Computed values

PBE predicts that a 2D slab of FeBr₂ (remark: without LO-TO splitting) has a highest optical phonon frequency at Γ of 223 1/cm.
MACE-MPA-0+D3(BJ) (machine-learned potential) gives Sb2Te3 in R-3m (-1.5% biaxial strain in the (0001) plane) (remark: without LO-TO splitting) a highest optical phonon frequency at Γ of 178 1/cm. Experimentally, unstrained Sb2Te3 (rhombohedral, R-3m) has a highest zone-centre phonon of 165 cm⁻¹ (Raman spectroscopy).
SevenNet-l3i5 (machine-learned potential) predicts that Hf₄VC₅ in R3̄m (remark: without LO-TO splitting) has a highest optical phonon frequency at Γ of 697 1/cm.
MACE-MPA-0 (machine-learned potential) gives Mn₃Pt₃SbP₂ in P6̄ (remark: without LO-TO splitting) a highest optical phonon frequency at Γ of 331 1/cm.
CHGNet 0.3.0 (machine-learned potential) predicts that CrFe₃O₆ in R3 (remark: without LO-TO splitting) has a highest optical phonon frequency at Γ of 560 1/cm.
PBEsol gives B2 TaRu in Pm-3m (remark: without LO-TO splitting) a highest optical phonon frequency at Γ of 145 1/cm.
LDA gives A15 V₃As in Pm3̄n (remark: without LO-TO splitting) a highest optical phonon frequency at Γ of 310 1/cm.
PBE predicts that AgAl in Pmmn (under biaxial strain of -1.2% in the (010) plane) (remark: without LO-TO splitting) has a highest optical phonon frequency at Γ of 287 1/cm.
PBEsol predicts that ordered AlP₀.₅Sb₀.₅ in R3m (under biaxial strain of +1.6% in the (0001) plane, other dimensions fixed) (remark: without LO-TO splitting) has a highest optical phonon frequency at Γ of 403 1/cm.
PBEsol+SOC predicts that Li₂O in Pn3̄m (remark: without LO-TO splitting) has a highest optical phonon frequency at Γ of 740 1/cm. Measurements on Li2O (antifluorite, Fm-3m) find a highest zone-centre phonon of 520 cm⁻¹ (powder, Raman spectroscopy).
PET-OMAD-S (machine-learned potential) gives B2 WMo in Pm-3m (-3% uniaxial strain along [111]) (remark: without LO-TO splitting) a highest optical phonon frequency at Γ of 200 1/cm.
PBEsol gives InWO₃ in Pm3̄m (under uniaxial strain of +1.5% in the [001] direction, other dimensions fixed) (remark: without LO-TO splitting) a highest optical phonon frequency at Γ of 478 1/cm.
PBE predicts that AgLiTa₂O₆ in R3 (remark: without LO-TO splitting) has a highest optical phonon frequency at Γ of 884 1/cm.
Stillinger-Weber (force field) gives ordered Cd₀.₂₅Zn₀.₇₅S in P3m1 (remark: without LO-TO splitting) a highest optical phonon frequency at Γ of 460 1/cm.
PBE predicts that hexagonal Na₃Bi in P6₃/mmc (remark: without LO-TO splitting) has a highest optical phonon frequency at Γ of 194 1/cm.
PET-MAD-S 1.6+D3(BJ) (machine-learned potential) gives ordered AlAs₀.₅Sb₀.₅ in P4̄m2 (remark: without LO-TO splitting) a highest optical phonon frequency at Γ of 363 1/cm.
PBE gives ordered Hf₀.₅Zr₀.₅O₂ in Cmmm (shear strain of +6.75% between the [100] and [010] directions) (remark: without LO-TO splitting) a highest optical phonon frequency at Γ of 760 1/cm.
MACE-MPA-0 (machine-learned potential) gives NaAg₄Br₅ in C2/m (remark: without LO-TO splitting) a highest optical phonon frequency at Γ of 143 1/cm.
revPBE gives KHgSb in P6₃/mmc (remark: without LO-TO splitting) a highest optical phonon frequency at Γ of 112 1/cm.
PET-OMAD-S (machine-learned potential) gives InScN2 in P3m1 (on the lattice of InGaN2) (remark: without LO-TO splitting) a highest optical phonon frequency at Γ of 654 1/cm.
PBEsol predicts that Cs₂K₃AgO₂Te in P4̄m2 (remark: without LO-TO splitting) has a highest optical phonon frequency at Γ of 524 1/cm.
MACE-MPA-0 (machine-learned potential) gives PbGe₄ in I4̄m2 (remark: without LO-TO splitting) a highest optical phonon frequency at Γ of 241 1/cm.
PBE gives wurtzite MgO (remark: without LO-TO splitting) a highest optical phonon frequency at Γ of 522 1/cm. In experiments on MgO (rocksalt, Fm-3m), the highest zone-centre phonon is 396.5 cm⁻¹ (single crystal, 295 K, infrared reflectance).
PET-OMat-S (machine-learned potential) predicts that TiCuAl2 in R3m (remark: without LO-TO splitting) has a highest optical phonon frequency at Γ of 334 1/cm.